First-principles data

## Be3CdSe4 [P-43m]
DFT-r2SCAN results
mean lattice thermal conductivity at 300 K: 14.28 W/(m K)
mean lattice thermal conductivity at 300 K with a single isotope of each element: 15.27 W/(m K)

## AlB2As3 [I-4m2], at 5 GPa
PET-OMat-S (machine-learned potential) results
mean lattice thermal conductivity at 300 K: 92.69 W/(m K)
lattice thermal conductivity across the c axis at 300 K: 110.4 W/(m K)
lattice thermal conductivity along the c axis at 300 K: 57.26 W/(m K)
mean lattice thermal conductivity at 300 K with a single isotope of each element: 94.26 W/(m K)

## wurtzite ZnTe [P63mc], +0.75% uniaxial strain along [11-20]
DFT-r2SCAN results
remark: doubtful: the differences between the cells may be largely numerical noise or rounding
mean lattice thermal conductivity at 300 K: 15.53 W/(m K)
lattice thermal conductivity across the c axis at 300 K: 15.70 W/(m K)
lattice thermal conductivity along the c axis at 300 K: 15.17 W/(m K)
mean lattice thermal conductivity at 300 K with a single isotope of each element: 16.11 W/(m K)
measured: unstrained ZnTe (F-43m): thermal conductivity = 0.18 W/(cm K) (300 K, lattice part), thermal conductivity = 18 W/(m K) (300 K)

## Ga8Sb7P [F-43m]
DFT-r2SCAN results
mean lattice thermal conductivity at 300 K: 21.24 W/(m K)
mean lattice thermal conductivity at 300 K with a single isotope of each element: 21.69 W/(m K)

## ZnO, (10-10) biaxial strain, ε = -2.25%
PET-MAD-S 1.6 (machine-learned potential) results
mean lattice thermal conductivity at 300 K: 50.41 W/(m K)
lattice thermal conductivity across the c axis at 300 K: 47.07 W/(m K)
lattice thermal conductivity along the c axis at 300 K: 57.08 W/(m K)
mean lattice thermal conductivity at 300 K with a single isotope of each element: 56.91 W/(m K)
measured: unstrained ZnO (P63mc): thermal conductivity = 60 W/(m K) (300 K), thermal conductivity = 54 W/(m K) (single crystal, along c, 300 K); unstrained ZnO (wurtzite, P63mc): thermal conductivity = 60 W/(m K) (in the basal plane)

## GeSi2 [Imm2]
PET-MAD-S 1.6 (machine-learned potential) results
mean lattice thermal conductivity at 300 K: 81.11 W/(m K)
mean lattice thermal conductivity at 300 K with a single isotope of each element: 91.00 W/(m K)

## CdCN2 [R-3m], (11-20) biaxial strain, ε = +3%
DFT-r2SCAN results
remark: doubtful: two programs disagree under PBEsol
mean lattice thermal conductivity at 300 K: 4.649 W/(m K)
lattice thermal conductivity across the c axis at 300 K: 3.673 W/(m K)
lattice thermal conductivity along the c axis at 300 K: 6.601 W/(m K)
mean lattice thermal conductivity at 300 K with a single isotope of each element: 4.678 W/(m K)

## SrBrCl [P4/nmm], 1 + 1 superlattice
DFT-r2SCAN results
mean lattice thermal conductivity at 300 K: 1.541 W/(m K)
lattice thermal conductivity across the c axis at 300 K: 1.615 W/(m K)
lattice thermal conductivity along the c axis at 300 K: 1.395 W/(m K)
mean lattice thermal conductivity at 300 K with a single isotope of each element: 1.545 W/(m K)